According to GGA-PBEsol, MnCoNi6 (P4/mmm, tetragonal) (-2% [001] uniaxial strain) has a mean transverse strain of 0.781 %.

According to SCAN, BaPd2CSe (P4mm) has a calculated band gap of 0.00 eV.

At the GGA-PBEsol level, BaAl2ZrO6 (P4/mmm, tetragonal) (remark: without LO-TO splitting) shows a highest zone-center phonon frequency of 860 cm⁻¹.

According to GGA-PBEsol, B1 lead(II) selenide has a calculated smallest direct gap of 0.179 eV. As measured, it has a smallest direct gap of 0.29 eV (rocksalt, 300 K).

According to PBE+D3(BJ), MoReS3Se (P3m1, trigonal) ((0001) plane strained biaxially by -0.5%) has a density of states within about 0.2 eV of the Fermi level of 0.386 states/eV per atom, an energy relative to the unstrained cell of 0.493 meV/atom and a mean in-plane stress, positive in tension of -0.930 GPa.

According to GGA-PBEsol, HfNbVTiO8 (Pmmm, orthorhombic) has a formation energy of -2.89 eV per atom.

According to r²SCAN, Cd2MnNb2O8 (C2/c, monoclinic) has a largest spin moment on one atom of 4.540 μB.

At the GGA-PBEsol level, PtCuGe2 (Pnnm, orthorhombic) shows a volume of 16.0 Å³ per atom.

At the PBE+D3(BJ) level, TlGaSSe (P-3m1, trigonal) shows a volume of 25.7 Å³ per atom.

At the PET-MAD-S 1.6+D3(BJ) (machine-learned potential) level, paraelectric LN (R-3c, rhombohedral) (P = 5 GPa) shows a volume of 10.2 Å³ per atom. Measurements on LiNbO3 (R-3c) at ambient pressure find a volume of 10.29 Å³/atom (diffraction).

At the HSE03 level, BiNbO4 (bismuth niobate) (Cmmm, orthorhombic) (P = 16 GPa) shows a calculated band gap of 1.76 eV. When BiNbO4 (phase not stated) at ambient pressure is measured, the band gap is 3.5 eV.

According to r²SCAN, Sc3Ga2Al3N8 (Pm, monoclinic) (remark: doubtful) has a hole mass (harmonic mean over directions) of 4.459 m_e.

According to GGA-PBEsol, Ca2Nb2O7 (calcium pyroniobate) (Fd-3m, cubic) ((110) plane strained biaxially by +1%) has a calculated band gap of 1.69 eV. Experimentally, unstrained Ca2Nb2O7 (phase not stated) has a band gap of 4.3 eV (powder).

According to GGA-PBE, Zr2NCl (P-6m2) has a lattice constant a of 3.150 Å, a lattice constant c of 7.083 Å, a density of 6.328 g/cm³, a mean distance to the nearest neighbour of 2.441 Å, a shortest distance from Zr to its first shell of neighbours of 2.335 Å and a longest distance from Zr to its first shell of neighbours of 2.335 Å.

According to PET-OMAD-S (machine-learned potential), CuPt-type InGaP2 (ε_biax = +2% in the (0001) plane, all other strains zero) (remark: without LO-TO splitting) has a highest zone-center phonon frequency of 330 cm⁻¹. Measurements on unstrained InGaP2 (alloy, F-43m) find a highest zone-centre phonon of 372 cm⁻¹ (infrared transmission).

At the GGA-PBE level, Sr2HfSnO6 (P4/mmm) shows a density of 6.703 g/cm³, a mean distance to the nearest neighbour of 2.226 Å, a lattice constant a of 4.140 Å, a lattice constant c of 8.218 Å and a mean distance from the Sr site to its 12 nearest neighbours of 2.920 Å.